Simulation summary

SCAN+rVV10 gives Zr4GaSnN2 (space group P-6m2) (remark: doubtful: it includes the strain energy of another functional's geometry) a formation energy of -1.33 eV/atom. PBEsol gives RbLi2As (space group R3m) a formation energy of -0.56 eV/atom. PET-OMat-S (machine-learned potential) predicts that Mo6Mn4CoPd (space group I4/mmm) (on the lattice of V6Mn4CoPd) has a softest optical mode frequency at q = 0 (negative if unstable) of -60.06 cm^-1. r2SCAN gives MgMoN2 (space group P63/mmc) (+1% uniaxial strain along [0001]) a cell parameter a of 2.906 Å, a c of 10.63 Å, a density of 6.333 g/cm^3, an average nearest-neighbour interatomic distance of 2.131 Å, a shortest N–neighbor distance in the first coordination shell of 2.120 Å and a maximum first-shell bond length around nitrogen of 2.161 Å. In experiments on unstrained MgMoN2 (P63/mmc), a = 2.911, c = 10.55 Å (powder XRD). MACE-MPA-0 (machine-learned potential) gives PtSO$_{4}$ (space group I-4, No. 82) a formation energy of -0.93 eV/atom. r2SCAN predicts that SnPbGe3Si3 (space group Pm) (+2% biaxial strain in the (001) plane) has a maximum first-shell bond length around lead of 2.845 Å and a strain component in the direction normal to (001) of -0.902 %. MACE-MPA-0 (machine-learned potential) gives Ta$_{8}$MnMo (space group P-1, No. 2) (at p = 10 GPa) a volume of 16.5 Å^3/atom. Tersoff (force field) gives ordered Ge$_{0.125}$Si$_{0.875}$ (space group Pmm2, No. 25) ([001] axis strained uniaxially by +1%) a volume of 20.4 Å^3/atom. SCAN+rVV10 gives SbAsO4 (space group I41/a) a formation energy of -1.36 eV/atom. MS-B86bl predicts that NiPt$_{3}$Al$_{8}$ (space group Pm-3m, No. 221) has a formation energy of -0.80 eV/atom. rVV10+SOC gives 2H-CrS2 (space group P63/mmc) a calculated VBM–CBM gap of 0.43 eV. PET-MAD-S 1.6+D3(BJ) (machine-learned potential) predicts that LiBa$_{2}$CuSb$_{2}$ (space group P-6m2, No. 187) has a stiffness matrix element C44 of 30.62 GPa, a ν$_{H}$ of 0.200, a longitudinal sound speed in the polycrystalline material of 3.796 km s⁻¹, a S-wave velocity of the polycrystalline material of 2.325 km s⁻¹ and a θ$_{D}$ from elastic constants of 247.0 K.